Calculated properties

MACE-MPA-0 (machine-learned potential) predicts that HfZrTiNi$_4$As$_3$P [Pm] (ε$_{biax}$ = -2% in the (001) plane) has a mean atomic volume of 15 Å³ per atom.
GGA-PBEsol gives As$_2$Cu$_3$O$_8$ [No. 2] (-2.25% strain applied along the [100] axis) (remark: not the ground state) a mean atomic volume of 12 Å³ per atom. In the lab, unstrained As2Cu3O8 (P21/c) shows a volume of 11.37 Å³/atom (diffraction).
PET-OMat-S+D3(BJ) (machine-learned potential) gives In2AlP3 [Imm2] a mean atomic volume of 24 Å³ per atom.
r2SCAN+rVV10 gives CdPd$_3$ [No. 194] a mean atomic volume of 16 Å³ per atom.
BEEF-vdW gives AuPd$_3$Sb$_6$Sn$_2$ [No. 148] a mean atomic volume of 25 Å³ per atom.
PET-OMat-S (machine-learned potential) predicts that A15 CoV$_3$ (+2% strain applied along the [110] axis) has a mean atomic volume of 13 Å³ per atom.
HSE predicts that B$_3$Cr$_5$ [No. 140] ((001) in-plane biaxial strain of -0.75%) has a mean atomic volume of 9 Å³ per atom. In experiments on unstrained B3Cr5 (I4/mcm), the volume is 9.91 Å³/atom (diffraction).
GGA-PBEsol predicts that Cu1 Er2 O4 [I4/mmm] has a mean atomic volume of 12 Å³ per atom.
SevenNet-0 (machine-learned potential) predicts that AuNV$_3$ [No. 221] has a mean atomic volume of 13 Å³ per atom.
r2SCAN+D3(BJ) predicts that C10H24Cu2N4O8 [P-1] (at 8 GPa) (remark: not the ground state) has a mean atomic volume of 7 Å³ per atom. In the lab, C10H24Cu2N4O8 (P-1) at ambient pressure shows a volume of 8.57 Å³/atom (123 K, diffraction).
SevenNet-0 (machine-learned potential) gives Mo$_2$NiPt [No. 25] (at 2 gigapascals) a mean atomic volume of 14 Å³ per atom.
vdW-DF2 predicts that Cu$_4$Fr$_3$Rb [No. 47] ((001) in-plane biaxial strain of -0.5%) has a mean atomic volume of 45 Å³ per atom.
EAM (force field) predicts that Fe7Co2 [P-3m1] (+0.5% biaxial strain in the (0001) plane) has a mean atomic volume of 12 Å³ per atom.
GGA-PBEsol predicts that HgSe$_7$TeZn$_7$ [No. 156] has a mean atomic volume of 24 Å³ per atom.
DFT-LDA predicts that Br$_6$K$_2$Sn [No. 87] has a mean atomic volume of 29 Å³ per atom.
GGA-PBEsol predicts that KReF6 [Fm-3m] (+2% uniaxial strain along [110]) has a mean atomic volume of 23 Å³ per atom.
MACE-MPA-0 (machine-learned potential) gives Cs$_3$H$_3$MoO$_3$ [No. 146] (-1% strain applied along the [1$\bar{1}$00] axis) a mean atomic volume of 21 Å³ per atom.
HSEsol+SOC predicts that Ag$_6$CaGa$_2$ [No. 123] has a mean atomic volume of 18 Å³ per atom.
HSE predicts that CoIn6 [P4/mmm] has a mean atomic volume of 23 Å³ per atom.
PET-MAD-S 1.6 (machine-learned potential) predicts that S$_2$SeTeW$_2$ [No. 44] has a mean atomic volume of 21 Å³ per atom.
PET-OMAD-S (machine-learned potential) predicts that In3Ga4P6As [R3m] (+2% biaxial strain in the (0001) plane) has a mean atomic volume of 23 Å³ per atom.
MS-B86bl gives Cr1 Mo1 V2 [P4/mmm] a mean atomic volume of 13 Å³ per atom.
MACE-MPA-0+D3(BJ) (machine-learned potential) predicts that GaS [No. 166] (at 1 gigapascals) has a mean atomic volume of 21 Å³ per atom. As measured, GaS (P63/mmc) at ambient pressure has a volume of 21.57 Å³/atom (diffraction).
optB88-vdW gives post-perovskite GeO$_3$Zn a mean atomic volume of 10 Å³ per atom.